DFT results

Within PET-MAD-S 1.6 (machine-learned potential), Ti2VTa2C5 (R-3m) (remark: without LO-TO splitting) is found to have a highest optical phonon frequency at Γ of 690 cm⁻¹.
Within DFT (PBEsol), Sn2Cs2Cl3Br3 (Pmm2) (-1.2% isotropic strain within the (001) plane) (remark: doubtful: the gap is so narrow that the bands may be inverted) is found to have an effective mass of electrons of 0.08 mₑ.
Within optB88-vdW, vanadium cobalt silicide (VCo3Si4) (R3) (remark: doubtful: it includes the strain energy of another functional's geometry) is found to have an enthalpy of formation of -0.35 eV per atom.
Within DFT (PBE), potassium lanthanum palladium oxide (KLaPdO3) (C2/m) (remark: doubtful) is found to have an effective mass of electrons of 0.45 mₑ.
Within PET-OMAD-S (machine-learned potential), Zn3S2Se (P3m1) is found to have an average volume per atom of 20.2 Å³/atom.
PtIrGeSi (Pm) (+3% isotropic strain within the (001) plane) was studied in PET-OMAD-S (machine-learned potential), where its average volume per atom equals 15.5 Å³/atom.
NaMgBO3 (C2/c) (+0.5% uniaxial strain along [100]) was studied in DFT (PBEsol), where its effective mass of electrons equals 0.46 mₑ.
Within DFT (PBE), a two-dimensional (2D) nanosheet of GeSb2Se4 (remark: doubtful) is found to have an ionization energy of 4.83 eV.
Within rVV10, MoWSTe3 (P3m1) (-2.4% strain applied along the [1-100] axis) (remark: doubtful: the gap is so narrow that the bands may be inverted) is found to have an effective mass of electrons of 0.87 mₑ.
the Ti-Ta-Co-Al compound TiTaCoAl3 (Amm2) (+1.5% isotropic strain within the (010) plane) was studied in WC, where its electronic density of states near the Fermi level (within about 0.2 eV) equals 0.471 states/eV per atom.
Within DFT (r2SCAN), Si4GeCSn2 (Cm) (+1.5% isotropic strain within the (001) plane) is found to have a distance from carbon to the furthest atom in its first coordination sphere of 1.974 Å and an out-of-plane strain ε_⊥ for the (001) orientation of -1.036 %.
tantalum vanadium sulfide (TaVS5) (Cmcm) (pressure: 6 GPa) was studied in DFT (r2SCAN), where its length of lattice vector a equals 7.780 Å, its length of lattice vector b equals 10.06 Å, its length of lattice vector c equals 8.217 Å, its crystal density equals 4.048 g cm⁻³, its mean distance to the closest neighbouring atom equals 2.210 Å and its mean distance d_avg of the 2 nearest atoms from the S site equals 2.251 Å.
barium vanadium iridium oxide (Ba2VIrO6) (Fm-3m) was studied in DFT (r2SCAN), where its largest on-site spin moment equals 0.000 Bohr magnetons.
Within DFT (PBE), ordered Ge0.75Si0.25O2 (Cc) is found to have a total-energy difference E − E(ordered P2/m) of -2.154 meV per atom.
Within DFT (LDA), scandium gallium aluminum oxide (Sc2GaAlO6) (R3) is found to have an effective mass of electrons of 0.75 mₑ.
Within DFT (LDA), HfWSi2O8 (C2/m) (remark: doubtful: it includes the strain energy of another functional's geometry) is found to have an enthalpy of formation of -2.90 eV per atom.
Within PBEsol+D3, ordered In0.5Al0.5Sb (R3m) (+4.5% shear, axes [1-100] and [0001]) is found to have a lowest zone-centre optic mode frequency (negative when imaginary) of 36.23 cm⁻¹.
Within DFT (PBE), palladium nickel silicide (PdNiSi2) (Pmn2_1) (-2% isotropic strain within the (100) plane) is found to have an electronic density of states near the Fermi level (within about 0.2 eV) of 0.245 states/eV per atom, a strain energy per atom of 6.016 meV per atom and an average in-plane stress (σ_xx + σ_yy)/2 (tensile > 0) of -3.357 GPa.
Within DFT (PBEsol), WMoCO (P3m1) is found to have an electronic density of states near the Fermi level (within about 0.2 eV) of 0.374 states/eV per atom and a mean magnitude of the group velocity on the Fermi surface of 3.159 10⁵ m/s.
Within GFN1-xTB (tight binding), ordered Si0.125Ge0.875 (Cm) (pressure: 2 GPa) is found to have an electronic density of states near the Fermi level (within about 0.2 eV) of 0.044 states/eV per atom.
Within DFT (PBEsol), epsilon-tantalum nitride (P-62m) (+1.5% isotropic strain within the (10-10) plane) is found to have an average volume per atom of 11.4 Å³/atom. When unstrained TaN (P-62m) is measured, the volume is 11.34 Å³/atom (diffraction).
Within MACE-MPA-0 (machine-learned potential), Pt3Al (Pm-3m) is found to have a B_0 of 234 GPa.
ordered W0.5Mo0.5N (P-3m1) (+1% strain applied along the [0001] axis) was studied in DFT (PBE), where its average volume per atom equals 10.2 Å³/atom.
In4SbAs2P (P-42m) was studied in PET-OMAD-S+D3(BJ) (machine-learned potential) (remark: without LO-TO splitting), where its highest optical phonon frequency at Γ equals 301 cm⁻¹.
Within DFT (PBE), the Mn-Zn compound MnZn (Pm-3m) is found to have a magnetic moment per atom of 1.45 Bohr magnetons per atom.
Within DFT (r2SCAN), WC-type niobium nitride (+1% isotropic strain within the (0001) plane) (remark: without LO-TO splitting) is found to have a highest optical phonon frequency at Γ of 523 cm⁻¹.
tantalum phosphide (P-6m2) (with the lattice vectors of MoP) was studied in PET-MAD-S 1.6 (machine-learned potential), where its shear modulus (VRH average) equals 155.7 GPa, its isotropic Young's modulus in the Voigt–Reuss–Hill (VRH) scheme equals 391.9 GPa, its elastic tensor component C11 equals 376.3 GPa, its elastic tensor component C12 equals 165.4 GPa, its elastic tensor component C13 equals 212.9 GPa and its elastic tensor component C33 equals 562.3 GPa.
lithium barium arsenide (LiBaAs) (P-6m2) (+2.4% equibiaxial strain in (0001), other strain components zero) was studied in RPBE (remark: without LO-TO splitting), where its highest optical phonon frequency at Γ equals 301 cm⁻¹.
Within DFT (LDA), GeBiSbS4 (R3m) is found to have an average volume per atom of 22.1 Å³/atom.
Within DFT (PBE), AlB4N4P (R3m) (-0.75% isotropic strain within the (0001) plane) is found to have a length of lattice vector a of 2.800 Å, a length of lattice vector c of 35.01 Å, a crystal density of 3.296 g cm⁻³, a mean distance to the closest neighbouring atom of 1.627 Å, a distance from phosphorus to the closest atom in its first coordination shell of 1.823 Å and a distance from phosphorus to the furthest atom in its first coordination sphere of 1.976 Å.
SnZnCSe (I2_12_12_1) (-1.5% strain applied along the [010] axis) was studied in PBE+D3, where its average volume per atom equals 19.7 Å³/atom.
Within DFT (r2SCAN), NaAsNF (R3m) is found to have an average volume per atom of 12.9 Å³/atom.